First-principles data

formula & space group & case & experiment & theory & result \\
\hline
ZrNb3C4 & R-3m & neutral niobium vacancy (site 2 of 2), periodic cell with 32 atoms & - & DFT (r2SCAN) & DOS within ~0.4 eV of E_F 0.271 states/eV per atom \\
cuprous oxide & Pn-3m & - & shear modulus 10.3 GPa (Cu2O type, 293 K, Hill average from single-crystal elastic constants, ultrasonic pulse), Young's modulus 30.1 GPa, C11 126.1 GPa (cuprite, 293 K), C12 105 GPa (cuprite, simple cubic, quoted earlier experiment), C44 13.6 GPa (cuprite, 293 K), Poisson's ratio 0.453 (Cu2O type, 293 K, Hill average from single-crystal elastic constants, ultrasonic pulse) & optB88-vdW & arithmetic mean of the Voigt and Reuss shear moduli 3.85 GPa; E_Hill 11.41 GPa; elastic constant C11 118.2 GPa; elastic constant C12 111.7 GPa; elastic constant C44 4.28 GPa; Hill-averaged Poisson ratio 0.483 \\
TaSiC2 & P6_3mc & arsenic on the carbon site (next to 3 Si and 1 Ta), 1/16 substitution & - & DFT (PBE) & a 3.247 Å; unit cell dimension c 11.29 Å; average nearest-neighbor distance at the 4-coordinate dopant site 2.344 Å; relative change in volume per atom 3.670 % \\
CSi3 & R3m & (11-20) surface, 6.8 Å film & - & DFT (PBEsol) & surface energy per unit area 1.1 J/m^2 \\